Calculated properties

Within DFT-LDA, LiOH (anhydrous lithium hydroxide) (space group P4/nmm) (biaxial ε_∥ = +1%, (001) plane) is found to have an average electron effective mass of 0.67 m0. Within DFT (PBE), rutile-type tungsten(IV) oxide ((001)-plane biaxial strain: +2.4%, cell clamped out of plane) is found to have an E_strained − E_unstrained of 28.05 meV/atom and an average in-plane normal stress (+ tensile, − compressive) of 15.91 GPa. MgZn2O3 (space group P3m1) (+1.5% biaxial strain in the (0001) plane, other dimensions held) was studied in PET-MAD-S 1.6 (machine-learned potential), where its E_strained − E_unstrained equals 5.363 meV/atom and its average in-plane normal stress (+ tensile, − compressive) equals 4.686 GPa. PbGeBr₆ (space group P312) was studied in MS2, where its calculated E_g (direct) equals 1.565 eV. Within DFT (PBE), a two-dimensional crystal of Re₂Te₃S is found to have a calculated E_gap of 0.00 eV. V₂Ni (space group Fm3̄m) was studied in PET-OMat-S (machine-learned potential), where its mean atomic volume equals 14.5 Å^3/atom. Ta₂Al₃C₄ (space group P6₃/mmc) (biaxial ε_∥ = -1%, (112̄0) plane) was studied in DFT (PBEsol), where its mean atomic volume equals 10.9 Å^3/atom. Measurements on SiC (F-43m) find a hole mass of 0.45 m_e (3C). zincblende carborundum was studied in r2SCAN meta-GGA, where its harmonic mean of the directional hole effective masses equals 0.458 m0. Zr₃Nb₃C₄ (space group P3̄m1) (P = 5 GPa) was studied in DFT (PBE), where its electronic density of states near the Fermi level (within about 0.2 eV) equals 0.458 states/eV per atom. B2 CuZr ((111)-plane biaxial strain: +2%, cell clamped out of plane) was studied in DFT (PBEsol), where its electronic density of states near the Fermi level (within about 0.2 eV) equals 1.402 states/eV per atom, its avg. Fermi velocity v_F equals 2.916 10⁵ m/s, its E_strained − E_unstrained equals 11.23 meV/atom and its average in-plane normal stress (+ tensile, − compressive) equals 5.294 GPa. Within DFT (PBE), a two-dimensional crystal of InSe (indium(II) selenide) is found to have an EA of 4.56 eV. When ZrAl3 (I4/mmm) at ambient pressure is measured, the volume is 17.26 Å³/atom (diffraction). D023 ZrAl3 (space group I4/mmm) (at 10 GPa) was studied in DFT (PBEsol), where its mean atomic volume equals 15.8 Å^3/atom.